Calculated properties

Task: estimate the DFT-r2SCAN result for SrCaHf2O6 (Imm2).
Answer: effective mass of electrons 0.66 m_0

Task: estimate the DFT-PBEsol result for ScIn₂AlO₆ (R3, rhombohedral) (uniaxial strain ∥ [0001]: +2%, transverse dimensions constant).
Answer: energy relative to the unstrained structure 3.024 meV/atom and σ_uniaxial (tensile > 0) 4.881 GPa

Task: estimate the DFT-PBEsol result for KLiTe (P4/nmm, tetragonal) (biaxial ε∥ = +3%, (001) plane).
Answer: calculated band gap 2.42 eV

Task: estimate the DFT-r2SCAN result for AgSn2 (Fm-3m).
Answer: mean density of states in a window of roughly ±0.2 eV centred on EF 0.491 states/eV per atom, C11 78.08 GPa, C12 54.52 GPa and C44 -1.45 GPa

Q: What does MACE-MPA-0 (machine-learned potential) give for rock-salt AlAs (Fm3̄m, cubic) (remark: without LO-TO splitting)?
A: The top zone-centre optical mode is 174 1/cm.
As measured, AlAs (zinc blende, F-43m) has a highest zone-centre phonon of 363 cm⁻¹ (Raman).

Task: estimate the DFT-PBE result for TaSbO₅ (C2/m, monoclinic) (remark: doubtful).
Answer: mh* (harmonic average over directions) 2.309 m_0

Task: estimate the DFT-PBE result for Ce₂CoAgIn (Pmc2₁, orthorhombic).
Answer: net spin moment 0.04 μ_B/atom

Q: What does HSEsol give for In₂GaAlP₄ (Cm, monoclinic) (biaxial ε∥ = -3%, (001) plane)?
A: The calculated direct band gap is 1.914 eV.

Q: What does PBE+U give for SmPb2VO6 (C2/c)?
A: The mean atomic volume is 14.3 A^3/atom.

Task: estimate the DFT-PBEsol result for Fe₂Al (Cmmm, orthorhombic).
Answer: net spin moment 0.00 μ_B/atom

Task: estimate the PET-MAD-S 1.6 (machine-learned potential) result for ZrSi₃Ge₄ (Pm, monoclinic).
Answer: mean atomic volume 19.4 A^3/atom

Task: estimate the DFT-PBE result for ordered W₀.₂₅Mo₀.₇₅N (Imm2, orthorhombic) (uniaxial strain ∥ [001]: -3.6%, transverse dimensions constant).
Answer: mean density of states in a window of roughly ±0.2 eV centred on EF 0.496 states/eV per atom

Q: What does DFT (LDA) give for Sn₄GeS₃Te₂ (Cm, monoclinic) (remark: doubtful: it includes the strain energy of another functional's geometry)?
A: The E_form is -0.43 eV/atom.

Task: estimate the PET-OMat-S (machine-learned potential) result for Ga3V2As3 (R32).
Answer: E_form -0.01 eV/atom

Task: estimate the DFT (LDA) result for Pb2SSe (P-4m2) (remark: without LO-TO splitting).
Answer: top zone-centre optical mode 194 1/cm

Q: What does MACE-MPA-0 (machine-learned potential) give for Pb₂NiWO₆ (Fm3̄m, cubic) (uniaxial [001] strain of +1%)?
A: The mean atomic volume is 13.1 A^3/atom.

Task: estimate the PBE+D3(BJ) result for LiAlI₄ (P4̄m2, tetragonal).
Answer: lattice parameter a 4.486 Å, lattice parameter c 9.911 Å, mass density 4.508 g/cm^3 and mean NN distance 2.692 Å

Q: What does rigid-ion Morse (force field) give for BaTiO₃ (Cmcm, orthorhombic) (at 4 GPa)?
A: The mean atomic volume is 13.0 A^3/atom.
Measurements on BaTiO3 (R3m) at ambient pressure find a volume of 12.84 Å³/atom (diffraction).

Q: What does AM05 give for ordered Hf₀.₆₂₅Ti₀.₃₇₅N (C2/m, monoclinic) (under +3.6% shear between [010] and [001])?
A: The mean density of states in a window of roughly ±0.4 eV centred on EF is 0.353 states/eV per atom.

Task: estimate the DFT-PBEsol result for AuPd₄In₃ (P6̄m2, hexagonal) (constrained to the AuAg₄In₃ lattice) (remark: doubtful).
Answer: mean density of states in a window of roughly ±0.2 eV centred on EF 0.692 states/eV per atom

Task: estimate the DFT-r2SCAN result for defect chalcopyrite HgGa₂S₄ (I4̄, tetragonal).
Answer: mean atomic volume 22.9 A^3/atom
Experimentally, HgGa2S4 (I-4) has a volume of 22.21 Å³/atom (diffraction).

Q: What does Stillinger-Weber (force field) give for ordered Hg₀.₅Zn₀.₅Te (R3m, rhombohedral) (biaxial ε∥ = +2%, (0001) plane)?
A: The energy relative to the unstrained structure is 6.516 meV/atom and the mean in-plane normal stress in the tension-positive convention is 1.666 GPa.

Q: What does GW (G0W0@PBE) give for TiGeO₄ (F4̄3m, cubic) (at 6 GPa)?
A: The calculated direct band gap is 7.094 eV.

Task: estimate the MACE-MPA-0 (machine-learned potential) result for CaTi₂SnO₆ (P4/mmm, tetragonal).
Answer: E_form -2.79 eV/atom